Simulation summary

Task: estimate the HSE result for BaSrAlO$_2$(BO$_3$) (#100).
Answer: theoretical bandgap energy 4.90 eV

Task: estimate the r²SCAN result for MnCo$_3$Si$_2$ (#164).
Answer: lattice mismatch strain on Si(111) (best symmetry-preserving match) 1.8 %, area of the smallest cell lattice-matched to silicon (111) to within 2% 13 Å², in-plane strain for the best simple symmetry-conserving match to the silicon (111) substrate 1.8 % and ε$_{misfit}$ on Si(111) (best simple lattice match) 1.8 %

Q: What does r2SCAN+U give for CsFeF$_4$ (#123)?
A: The density ρ is 4.31 g/cm3 and the decomposition energy (negative if stable) is -22 meV/atom.

Q: What does r²SCAN give for Ag$_6$Mo$_2$O$_7$IF$_3$ (#156)?
A: The enthalpy of formation is -1.35 eV per atom.

Task: estimate the r²SCAN result for Ni2In-type MnCoSi (P63/mmc).
Answer: lattice mismatch strain on Si(111) (best symmetry-preserving match) 2.1 %, area of the smallest cell lattice-matched to silicon (111) to within 2% 167 Å², in-plane strain for the best simple symmetry-conserving match to the silicon (111) substrate 2.1 % and ε$_{misfit}$ on Si(111) (best simple lattice match) 2.1 %

Task: estimate the r²SCAN result for LaCoO$_2$F (#123).
Answer: V/N 12.2 Å^3/atom

Task: estimate the r²SCAN result for Mn$_2$RuTlTe (#129).
Answer: magnetic moment per atom 0.00 μB per atom

Task: estimate the r²SCAN result for brownmillerite-type Sr$_2$Co$_2$O$_5$ (#46).
Answer: V/N 13.0 Å^3/atom
Experiment gives it a volume of 13.36 Å³/atom (diffraction).

Task: estimate the r²SCAN result for BaSrAlF$_7$ (#129).
Answer: magnetic moment per atom 0.00 μB per atom

Q: What does r²SCAN give for BaGdFe$_2$O$_5$ (#123)?
A: The lattice mismatch strain on Fe(001) (best symmetry-preserving match) is 3.2 %, the area of the smallest cell lattice-matched to iron (001) to within 2% is 140 Å², the in-plane strain for the best simple symmetry-conserving match to the iron (001) substrate is 3.2 % and the ε$_{misfit}$ on Fe(001) (best simple lattice match) is 3.2 %.

Q: What does r2SCAN+U give for Mn$_4$AsCl$_5$ (#141)?
A: The max. atomic moment is 4.48 Bohr magnetons, the saturation magnetization is 0.00 T and the min(E$_{non}$-FM) − E$_{FM}$ is -34 meV per magnetic atom.

Q: What does r²SCAN give for tetragonal La2CoO4 (I4/mmm)?
A: The max. atomic moment is 2.35 Bohr magnetons, the saturation magnetization is 0.00 T and the min(E$_{non}$-FM) − E$_{FM}$ is -80 meV per magnetic atom.
Measurements on La2CoO4 (phase not stated) find an ordered moment of 2.9 μB (single crystal, for Co, same in both magnetic phases, not corrected for zero-point reduction, neutron diffraction).

Q: What does r2SCAN+U give for cubic TlMnCl$_3$?
A: The magnetic moment per atom is 0.00 μB per atom.

Q: What does r²SCAN give for Heusler Co$_2$MnSb?
A: The max. atomic moment is 3.60 Bohr magnetons, the saturation magnetization is 1.31 T, the Fermi-level spin polarization magnitude is 100 % and the min(E$_{non}$-FM) − E$_{FM}$ is 210 meV per magnetic atom.

Task: estimate the r2SCAN+U result for LiFeO$_2$ (#118).
Answer: V/N 8.9 Å^3/atom

Task: estimate the HSE result for BaSrB$_2$O$_5$ (#125).
Answer: theoretical smallest direct gap 6.13 eV